Compound & Theory & Result & observed \\
\hline
defect chalcopyrite HgIn2Se4 & BLYP & theoretical lowest direct bandgap 0.54 eV & band gap 1.45 eV \\
bcc Fe & LDA & longitudinal acoustic velocity (v_L) 6.79 km s⁻¹; shear sound velocity 3.65 km s⁻¹; Θ_D 552 K & longitudinal speed of sound 5950 m/s (polycrystal, electrolytic), transverse speed of sound 3224 m/s (293 K, soft iron), Debye temperature 467 K (bulk Fe, approximate value) \\